## LaYFeVO6 (P21)
r2SCAN+U results
formation energy from the elements: -3.05 eV atom⁻¹

## VBSeS3 (P-1, no. 2)
r2SCAN+rVV10 results
remark: the magnetic order is undecided
total magnetic moment per atom: 0.24 μB/atom

## V2O (vanadium oxide) (C2/m, no. 12)
r2SCAN results
maximum on-site magnetic moment: 1.30 μ_B
saturation magnetic polarisation Js: 0.00 T
energy of the lowest non-ferromagnetic order relative to the ferromagnetic state: -113 meV per magnetic atom

## YAl3N4 (yttrium aluminum nitride) (Cmc21, no. 36)
r2SCAN results
volume: 11.7 Å^3/atom

## AlP (Pbam)
LAK results
volume: 21.2 Å^3/atom

## LiMgMn3Si8B48 (Pm, no. 6)
r2SCAN results
energy relative to competing phases: 37 meV atom⁻¹
D(EF): 0.09 per eV per atom

## spinel ZnGa2O4 (Fd-3m), no spin
r2SCAN results
volume: 10.3 Å^3/atom

## Cu3In3Ga2P2S6 (Cm, no. 8)
r2SCAN+rVV10 results
volumetric mass density: 4.65 g/cm^3
energy relative to competing phases: 11 meV atom⁻¹
cohesive energy (E_coh): 3.84 eV atom⁻¹

## Re3C (rhenium carbide) (R-3m, no. 166)
r2SCAN results
total magnetic moment per atom: 0.00 μB/atom

## Ca-Mg-Bi compound CaMg5Bi3 (P312, no. 149)
r2SCAN results
volume: 28.8 Å^3/atom

## Sr-Zn-Sn compound SrZnSn5 (C2/m, no. 12)
r2SCAN results
formation energy from the elements: -0.22 eV atom⁻¹

## Mn-Rh-Ga compound MnRhGa (P3m1, no. 156), (0001) facet
r2SCAN results
surface energy γ: 1.66 J/m2

## Cu-Al-Sn compound CuAlSn2 (P-1, no. 2)
r2SCAN results
volumetric mass density: 5.58 g/cm^3
energy relative to competing phases: 71 meV atom⁻¹
cohesive energy (E_coh): 3.55 eV atom⁻¹
D(EF): 0.17 per eV per atom

## Zn3NiS5 (Cm)
r2SCAN+rVV10 results
total magnetic moment per atom: 0.00 μB/atom

## Ni3(PO4)2 (R-3m, no. 166)
r2SCAN+U results
mass of O2 liberated in step 1 per unit mass of starting material: 4.4 %

## Ba3Mo2O9 (barium molybdenum oxide) (R-3c, no. 167)
r2SCAN+rVV10 results
volume: 14.4 Å^3/atom

## Cu3HgMnSbO6 (C2, no. 5)
r2SCANh results
total magnetic moment per atom: 0.00 μB/atom

## MnO (manganese oxide) (P42/mnm, no. 136), (100) facet
r2SCAN results
surface energy γ: 0.76 J/m2

## Li6Mn2O5F3 (Cc, no. 9)
r2SCAN+U results
volume: 8.4 Å^3/atom

## Zr3N4 (zirconium nitride) (C2/m, no. 12), treated as non-magnetic
r2SCAN results
volume: 13.6 Å^3/atom
lab value: Zr3N4 (I-43d): volume = 10.94 Å³/atom (diffraction)

## Pd-Au compound Pd3Au8 (C2/m, no. 12)
r2SCAN results
bulk elastic modulus: 163 GPa

## Sc2TiCoC3 (scandium titanium cobalt carbide) (P4/mmm, no. 123)
PBEsol results
remark: the magnetic order is undecided
total magnetic moment per atom: 0.23 μB/atom

## AlSi3N5 (P21/m, no. 11)
r2SCAN results
volume: 10.7 Å^3/atom

## Pt4Si (C2/m)
r2SCAN results
volume: 15.6 Å^3/atom